DFT results

[DFT (LDA)] In3Se (R-3m): mean density of states in a window of roughly ±0.2 eV centred on E_F = 0.380 states/eV per atom, average v_F = 9.292 10⁵ m/s
[hybrid DFT (HSE06)] yttrium manganese gold carbide Y2MnAuC (P4/mmm), carbon-site oxygen (OC), site fraction 1/6 (remark: doubtful: the result may have an error that comes from the set-up or the analysis): maximum spin magnetic moment on a single atom = 3.512 Bohr magnetons
[DFT-PBEsol] HfZr3S8, As substituting for S (next to 3 Zr) in a sheet, 1 in 24: work function = 6.22 eV
[DFT (r2SCAN)] CaNi2Ga2 (P4/nmm), (100) surface, 8.2 Å film: work function = 3.91 eV
[DFT (r2SCAN)] Co5Ni2Al7 (P-1), neutral Ni vacancy, 28-atom cell (remark: doubtful: the result may have an error that comes from the set-up or the analysis): average outward breathing displacement of the defect's nearest neighbours = -0.019 angstrom
[r²SCAN+D4] AgCuF6 (P312), neutral O interstitial, 24-atom cell: net magnetic moment of the simulation cell (spin only) = 0.000 Bohr magnetons, maximum spin magnetic moment on a single atom = 1.053 Bohr magnetons
[DFT-PBEsol] Ho-Ni-Au compound HoNi4Au (F-43m): maximum spin magnetic moment on a single atom = 3.785 Bohr magnetons
[hybrid DFT (HSE06)] double perovskite lanthanum zinc titanate: theoretical band gap = 4.75 eV; vs observed: band gap 3.9 eV (powder, diffuse reflectance)
[hybrid DFT (HSE06)] Ca-Mg-Au compound CaMg2Au2 (P2/m), gold-site palladium (PdAu), site fraction 1/12: mean density of states in a window of roughly ±0.4 eV centred on E_F = 0.381 states/eV per atom
[r²SCAN+rVV10] indium gallium nitride InGaN2 (Amm2), neutral gallium vacancy (VGa) (site 1 of 2), 32-site supercell, all Δμ = 0 relative to the elemental phases: formation enthalpy = 7.25 eV
[DFT-PBEsol] In2Ga2PSb3 (R-3m), neutral In interstitial, 32-atom cell: mean density of states in a window of roughly ±0.4 eV centred on E_F = 0.442 states/eV per atom
[DFT (r2SCAN)] barium calcium telluride BaCaTe4 (P4/nbm), calcium-site scandium (ScCa), site fraction 1/8: ΔE_sub = 1.30 eV
[SevenNet-0 (machine-learned potential)] V3Fe2 (P4/mmm), (110) surface, 8.1 Å film: surface energy γ = 2.06 J/m²
[hybrid DFT (HSE06)] La4SbSe3 (Pmmm), selenium-site chlorine (ClSe) (site 2 of 2), site fraction 1/12: mean density of states in a window of roughly ±0.4 eV centred on E_F = 0.461 states/eV per atom
[DFT (r2SCAN)] Zr3C2Sn (P63/mmc), Hf substituting for Zr (3-fold site), 1 in 18: lattice parameter along the a axis = 3.368 angstrom, c-axis lattice parameter = 20.02 angstrom, average distance from the dopant site to its 3 nearest neighbors = 2.238 angstrom, change in cell volume per atom = -0.223 %
[DFT (r2SCAN)] Mg-Ga-Sn compound Mg5GaSn (P4/mmm), gallium-site cadmium (CdGa), site fraction 1/8: lattice parameter along the a axis = 4.662 angstrom, c-axis lattice parameter = 7.140 angstrom, average distance from the dopant site to its 8 nearest neighbors = 2.820 angstrom, change in cell volume per atom = 0.645 %